Simulation summary

Ti<sub>3</sub>Pt<sub>3</sub>GeSi<sub>2</sub> (P-62m) | hybrid DFT (HSE06) | computed bandgap 0.00 eV
α-GaN | r2SCAN+D3(BJ)-ATM | average electron effective mass 0.19 mₑ [experiment: electron mass 0.22 m_e (300 K, experimental literature value)]
CaPbHf<sub>2</sub>O<sub>6</sub> (P4/mmm) | MACE-MPA-0 (machine-learned potential) | lowest Γ-point phonon frequency excluding acoustic modes (imaginary reported as negative) -139.4 cm-1
CsCl-type CuZr, uniaxial ε_[110] = +1%, ε<sub>⊥</sub> = 0 | revPBE | average DOS within approximately ±0.2 eV of the Fermi level 1.413 states/eV per atom | average electron speed at the Fermi level 2.904 10⁵ m/s